K12C2TeSe (space group P2/m) / DFT (PBEsol) / density of states within about 0.4 eV of the Fermi level 0.616 states/eV per atom / energy of mixing from K6CSe and K6CTe in the R-3m structure -0.603 meV/atom
ZrFe6SiGe5 (space group P-6m2) / TPSS (remark: doubtful: it includes the strain energy of another functional's geometry) / energy of mixing from ZrFe6Ge6 and ZrFe6Si6 in the P6/mmm structure -9.432 meV/atom
wurtzite ZnSe, (10-10) slab, 10.3 Å film / WC / calculated smallest direct gap 1.720 eV; vs lab value: bulk ZnSe (wurtzite, P63mc): band gap = 2.8 eV (300 K, direct)
cubic SnTe, (0 0 1) slab, 16.0 Å film / HSEsol / ionization energy 4.50 eV
NbVSe5 (space group Pm) / PBE+D3(BJ) / calculated band gap 0.30 eV
In (space group Fm-3m), neutral single vacancy (V_In), 27-atom cell / DFT (PBE) / density of states within about 0.4 eV of the Fermi level 0.517 states/eV per atom
Cd4S3Se (space group P3m1), neutral antisite sulfur on the selenium sublattice (S_Se), 32-atom cell / DFT (PBEsol) / mean outward shift of the defect site's first shell of neighbours -0.080 Å / largest shift of a host atom 0.108 Å
In3AlGa2N6 (space group P31m), (10-10) slab, 5.1 Å film / r2SCAN meta-GGA / electron affinity 4.54 eV
CaCo2P2 (space group I4/mmm), (100) surface, 7.6 Å film / DFT (PBEsol) / surface energy 1.54 J/m2
Lu2Pd2In (space group P4/mbm), (1 0 0) slab, 3.8 Å film / r2SCAN meta-GGA / work function 3.38 eV
PdAu (space group R-3m), (10-10) slab, 5.7 Å film / DFT (PBE) / work function 5.18 eV
Sr2HfTiO6 (space group I4/m), neutral Hf vacancy, 40-atom cell, from the pure elements / MACE-MPA-0 (machine-learned potential) / defect formation energy 15.66 eV
Mg2Zn3O5 (space group I-4m2), fluorine at the oxygen position (F_O) (next to 4 Mg), 20% F / DFT (PBEsol) / lattice constant a 3.347 Å / lattice constant c 22.43 Å / mean distance from the doped site to its 4 nearest neighbours 2.131 Å / change in volume per atom 5.865 %
Pb2SnS2Te (space group P3m1), (11-20) slab, 4.3 Å film / DFT (PBE) / ionization energy 4.65 eV
PdNi (space group P-3m1), (10-10) slab, 4.6 Å film / MEAM (force field) / surface energy 1.28 J/m2
SnPb3O4 (space group I4mm), atomically thin sheet, 1 layer / r2SCAN+rVV10 (remark: doubtful) / electron affinity 2.45 eV
ZrGeO4 (space group P21/c) / rigid-ion Morse (force field) / volume 10.2 Å³/atom; vs lab value: ZrGeO4 (I41/a): volume = 10.41 Å³/atom (diffraction)
PtPdSi2 (space group P21/m), neutral interstitial silicon (Si_i), 32-atom cell / DFT (PBEsol) / largest shift of a host atom 0.472 Å
HfO2, (010)-cut slab, about 8 Å thick, with W for the outermost Hf / DFT (PBE) / electron affinity 3.88 eV
La3Rh3Sn2Sb (space group Amm2) / r2SCAN meta-GGA / calculated band gap 0.00 eV
SiO2, (0001)-cut slab, about 9 Å thick, with Se for the outermost O / HSE06@PBE / calculated band gap 3.56 eV
YTaSe2S4 (space group Pm) / DFT-LDA / density of states within about 0.4 eV of the Fermi level 0.218 states/eV per atom
pyrite-type PtBi2, (0 0 1) slab, 13.4 Å film / rev-vdW-DF2 / density of states within about 0.2 eV of the Fermi level 0.364 states/eV per atom
AlIn3N2P2 (space group R3m) / SevenNet-l3i5 (machine-learned potential) / volume 19.1 Å³/atom